DFT results

ordered Ba0.8Ca0.2O [I4/mmm] | SevenNet-0+D3(BJ) (machine-learned potential) | formation energy per atom: -2.70 eV atom⁻¹
RbGaTe2 [P63/mmc] | PBE (remark: doubtful: it includes the strain energy of another functional's geometry) | formation energy per atom: -0.46 eV atom⁻¹
YScGaN3 [P3m1] | PBEsol | calculated density: 5.869 g/cc | mean distance to the closest neighbouring atom: 2.237 Å | a-axis lattice constant: 3.231 Å | unit cell dimension c: 7.686 Å | average nearest-neighbor distance at the 6-coordinate Ga site: 2.198 Å
Pt2PdNiSi4 [Pm] | PET-OMat-S (machine-learned potential) | V/N: 14.5 Å3/atom
Ag3Cu3Sn2 [P-6m2], uniaxial strain ε = +2.4% along [1-100] | r2SCAN | average DOS within approximately ±0.2 eV of the Fermi level: 0.252 states/eV per atom | E_strained − E_unstrained: 2.448 meV atom⁻¹ | stress along the uniaxial loading direction (positive for tension): 1.865 GPa
Pb2TeSeO6 [Pm], uniaxial strain ε = -3% along [010] | PBEsol | V/N: 16.0 Å3/atom
HfSnCl6 [P312], at 3 GPa | PBE+D3(BJ) | calculated electronic band gap: 2.74 eV
Sr2RuSnO6 [P4/mmm] | PBE (remark: doubtful) | average DOS within approximately ±0.2 eV of the Fermi level: 0.366 states/eV per atom | DOS spin polarization near E_F: -1.92 % | maximum atom-resolved spin moment: 1.049 Bohr magnetons
AuTeI [P21/c], +1.5% biaxial strain in the (010) plane | PBE+D3(BJ) | V/N: 32.1 Å3/atom; vs observed: unstrained AuTeI (P21/c): volume 32.36 Å³/atom (diffraction)
Ta2O5 [Cmmm], Cmmm symmetry prior to relaxation | HSEsol | calculated electronic band gap: 3.48 eV; vs observed: Ta2O5 (phase not stated): band gap 3.9 eV
Zn2OSe [P-6m2], P = 6 GPa | PBE | a-axis lattice constant: 3.702 Å | unit cell dimension c: 17.27 Å | calculated density: 5.488 g/cc | mean distance to the closest neighbouring atom: 2.188 Å | Zn-site bond distance averaged over the first neighbor shell: 2.270 Å
W2MoS6, 2D form, strained +1% along both in-plane axes | GLLB-SC | m_e*: 0.35 m_e